{"compound": "GdP", "space_group": "Fm-3m", "method": "DFT-PBEsol", "a-axis length [angstrom]": 5.654, "density [g/cm³]": 6.919, "⟨d_NN⟩ [angstrom]": 2.827, "minimum interatomic distance [angstrom]": 2.827, "experimental value": "a = 5.723 Å (NaCl type), density 6.668 g/cm³ (X-ray)"}
{"compound": "U2PN2", "space_group": "I4/mmm", "method": "DFT-PBEsol", "a-axis length [angstrom]": 3.693, "c-axis length [angstrom]": 10.98, "density [g/cm³]": 11.87, "⟨d_NN⟩ [angstrom]": 2.378, "P–neighbour distance averaged over the 22 closest atoms [angstrom]": 3.334}
{"compound": "CuNi5Se8", "space_group": "F-43m", "system": "point defect Sn_Ni (4-fold site), with 5% tin", "method": "DFT (r2SCAN)", "a-axis length [angstrom]": 10.08, "average distance from the dopant site to its 4 nearest neighbors [angstrom]": 2.619, "relative change in mean atomic volume [%]": 2.785}
{"compound": "GdOCl", "space_group": "P4/nmm", "system": "Se substituting for Cl, 1 in 8", "method": "DFT-PBEsol", "a-axis length [angstrom]": 3.899, "c-axis length [angstrom]": 6.743, "average distance from the dopant site to its 18 nearest neighbors [angstrom]": 3.334, "relative change in mean atomic volume [%]": 1.414}
{"compound": "NbAu2", "space_group": "P6/mmm", "method": "DFT (r2SCAN)", "a-axis length [angstrom]": 4.662, "c-axis length [angstrom]": 2.743, "experimental value": "a = 4.61, c = 2.72 Å (diffraction)"}
{"compound": "Ba2PtSi", "space_group": "Amm2", "method": "DFT (r2SCAN)", "a-axis length [angstrom]": 4.521, "unit-cell edge length b [angstrom]": 5.131, "c-axis length [angstrom]": 10.83}
{"compound": "Cd5S2Te3", "space_group": "Imm2", "method": "DFT (r2SCAN)", "a-axis length [angstrom]": 4.443, "unit-cell edge length b [angstrom]": 22.35, "c-axis length [angstrom]": 6.224}
{"compound": "BaH2At", "space_group": "Cm", "method": "DFT-PBEsol", "a-axis length [angstrom]": 6.537, "unit-cell edge length b [angstrom]": 6.569, "c-axis length [angstrom]": 10.34}